formula  symmetry  theory  remark  formation enthalpy [eV atom⁻¹]  experiment
orthorhombic Au2Mo3Ta  Amm2  HSE  -  0.11  -
orthorhombic ZnAuSr2  Amm2  vdW-DF2  doubtful: it relaxed to a cell whose proportions differ from the given one's by over 8%  -0.72  -
monoclinic ScHg2AgSe3S  Cm  MS0  doubtful: it includes the strain energy of another functional's geometry  -0.63  -
tetragonal iron trigallide  P42/mnm  PET-OMat-S+D3(BJ) (machine-learned potential)  -  -0.25  formation enthalpy -99.2 kJ/mol (powder, 298 K, direct synthesis calorimetry)
tetragonal Rh2ScCa  P4/mmm  GGA-PBEsol  -  -0.64  -
monoclinic ordered SiS0.5TeSe0.5  Cm  PET-OMAD-S+D3(BJ) (machine-learned potential)  -  -0.22  -
triclinic InAuTeSe  P1  PET-OMAD-S (machine-learned potential)  -  -0.18  -
Ti2VPt  P4/mmm  rev-vdW-DF2  -  -0.55  -
tetragonal NbV4B4  I4/m  r2SCAN+SOC  -  -0.40  -
orthorhombic Al3Pd5  Cmmm  HSE  doubtful: it includes the strain energy of another functional's geometry  -0.97  -
NiAlSb  F-43m  GGA-PBEsol  -  -0.38  -
tetragonal BeCa3N2O  P4/mmm  TPSS  doubtful: it includes the strain energy of another functional's geometry  -1.58  -
monoclinic Hg3SSe2  C2/c  BEEF-vdW  -  -0.07  -
tetragonal AgSrSi  I-4m2  GGA-PBEsol  -  -0.35  -
triclinic Al5Zn  P-1  HSE  doubtful: it includes the strain energy of another functional's geometry  0.02  -
orthorhombic Ni2Mo3Ta  Fmm2  BEEF-vdW  -  0.01  -